TiNb2RuN4 (Pmm2) / PET-OMAD-S (machine-learned potential) / E_form -0.99 eV/atom
Ag2SO2 (Fdd2) / r2SCAN meta-GGA / D_calc 6.291 g/cm^3 / average nearest-neighbor distance 2.083 Å / a-axis length 10.78 Å / cell length b 12.85 Å / lattice parameter c 4.264 Å / average nearest-neighbor distance around O (CN = 2) 2.071 Å
TiAu3In2 (P4/mmm) / GGA-PBEsol / minimum optical phonon frequency ω_min at the Γ point (imaginary modes negative) 34.07 cm^-1
NbAs (P4/nmm) / PET-MAD-S 1.6 (machine-learned potential) / minimum optical phonon frequency ω_min at the Γ point (imaginary modes negative) 99.02 cm^-1
NaVOCl4 (C2) / rVV10 / mean distance between the vanadium site and the 2 closest atoms 1.935 Å
HfPtPdCu (I-4m2) / GGA-PBEsol / minimum optical phonon frequency ω_min at the Γ point (imaginary modes negative) 126.1 cm^-1 / phonon-limited in-plane resistivity ρab at 300 K 12.84 μΩ-cm / phonon resistivity ρph parallel to c at T = 300 K 6.468 μΩ-cm / EPC constant λ 0.171 / electron mean free path (EMFP) at 300 K 15.02 nm
ZrTi2AlIn2 (I4/mmm) / GGA-PBEsol / atomic volume 18.5 Å³/atom
ZrSi5C4Ge2 (P3m1) / MS1 / atomic volume 14.2 Å³/atom
Ba2SrWO6 (C2/m) / GGA-PBEsol / atomic volume 15.5 Å³/atom
LuTaS4 (C2/c), [001] axis strained uniaxially by +0.5% / HSE12+SOC / theoretical lowest direct bandgap 1.692 eV / energy relative to the unstrained structure 0.224 meV/atom / tension-positive uniaxial stress 0.684 GPa
Ca2ZnNiRu (Cm) / HSE06 hybrid DFT / net magnetic moment μ 0.23 μB/atom
V2S3Te (P3m1), on the lattice of Ge2S3Te / r²SCAN+rVV10 / electronic density of states near the Fermi level (within about 0.2 eV) 0.552 states/eV per atom / spin polarisation in the vicinity of the Fermi level 85.06 % / maximum site-projected spin moment 1.402 μB
Mn3Co4Sn (I4/mmm) / PET-OMat-S (machine-learned potential) / E_form -0.07 eV/atom
Sc4SnC2Sb (P-6m2) / GGA-PBEsol / c44 60.86 GPa / isotropic Poisson ratio (VRH) 0.229 / longitudinal wave speed cL in a polycrystal 6.094 km/s / transverse sound velocity vt of the polycrystalline aggregate 3.615 km/s / Debye characteristic temperature from elastic data 458.0 K
15R-ZnS (R3m), +3.6% uniaxial strain along [11-20] / Stillinger-Weber (force field) / atomic volume 20.0 Å³/atom; vs experiment: unstrained ZnS (15-layer polytype, R3m): volume = 19.85 Å³/atom (diffraction)
TiNb2C2 (Immm) / SOGGA / atomic volume 12.5 Å³/atom
MgBiO3 (R-3), (10-10)-plane biaxial strain: +1% / BEEF-vdW / energy relative to the unstrained structure 1.616 meV/atom / mean in-plane stress σ∥ (positive = tensile) 2.056 GPa
Ba3Ti2S6 (I4/mmm) / PBEsol+SOC / net magnetic moment μ 0.03 μB/atom
VSnS2Se2 (P-3m1) / PET-OMat-S (machine-learned potential) (remark: doubtful: it includes the strain energy of another functional's geometry) / E_form -0.49 eV/atom
HfRhCuAl (F-43m) / GGA-PBEsol / E_form -0.63 eV/atom
CaBi2ZrO6 (R3), at 1.5 GPa / r²SCAN+D3(BJ) / atomic volume 14.6 Å³/atom
Ca2LaFeO6 (Fm-3m) / EV93 (remark: not the ground state; doubtful) / directionally averaged hole effective mass (harmonic mean) 1.994 mₑ
Ba3Mg2As4 (C2/m) / PET-OMAD-S+D3(BJ) (machine-learned potential) / E_form -1.00 eV/atom
Ag2IrNiCu2Al2 (P-4m2) / GGA-PBEsol / minimum optical phonon frequency ω_min at the Γ point (imaginary modes negative) 86.48 cm^-1 / phonon-limited in-plane resistivity ρab at 300 K 10.90 μΩ-cm / phonon resistivity ρph parallel to c at T = 300 K 6.362 μΩ-cm / EPC constant λ 0.227 / electron mean free path (EMFP) at 300 K 13.97 nm